r²SCAN+U+rVV10 run on orthorhombic Ba4Cu3O6(O2) (No. 63) finished: net magnetic moment μ = 0.00 Bohr magnetons per atom
r²SCAN+U run on GaCrO4 (Cmcm) finished: net magnetic moment μ = 0.00 Bohr magnetons per atom
r²SCAN+rVV10 run on cubic Li3Cu3P2Se8 (No. 217) finished: net magnetic moment μ = 0.00 Bohr magnetons per atom
r²SCAN+D4 run on tetragonal Ta2Se (No. 129) finished: net magnetic moment μ = 0.00 Bohr magnetons per atom
r²SCAN run on chalcopyrite CuInS2 (I-42d) finished: net magnetic moment μ = 0.00 Bohr magnetons per atom
HSE run on Rb2CaSnO4 (I-4) finished: net magnetic moment μ = 0.00 Bohr magnetons per atom
r²SCAN run on tetragonal Na7Be8MnSiO4(AsO4)7 (No. 82) (remark: the magnetic order is undecided) finished: net magnetic moment μ = 0.09 Bohr magnetons per atom
r²SCAN+U+rVV10 run on LuCuO2 (R-3m) finished: net magnetic moment μ = 0.00 Bohr magnetons per atom
r²SCAN+rVV10 run on monoclinic SnP4O11 (No. 12) finished: net magnetic moment μ = 0.00 Bohr magnetons per atom
r²SCAN run on Ba3PtZrSe2S4 (P21/c) finished: net magnetic moment μ = 0.00 Bohr magnetons per atom
r²SCAN run on Zr6Ta2C7 (Fm-3m) finished: net magnetic moment μ = 0.00 Bohr magnetons per atom
r²SCAN+rVV10 run on cubic K3AsO3 (No. 198) finished: net magnetic moment μ = 0.00 Bohr magnetons per atom
r²SCAN+rVV10 run on tetragonal Cd2TiTe4 (No. 82) finished: net magnetic moment μ = 0.00 Bohr magnetons per atom
r²SCAN run on tetragonal MnNiAl2 (No. 139) finished: net magnetic moment μ = 0.00 Bohr magnetons per atom; vs experiment: Ni0.5Mn0.5Al (alloy, Pm-3m): saturation moment per atom = 0.385 μB (4 K, vibrating sample magnetometry)
r²SCAN+U run on rhombohedral Sr3MoO6 (No. 148) finished: net magnetic moment μ = 0.00 Bohr magnetons per atom
r²SCAN+rVV10 run on NdSiTe (P4/nmm) (remark: 4f moments left out) finished: net magnetic moment μ = 0.00 Bohr magnetons per atom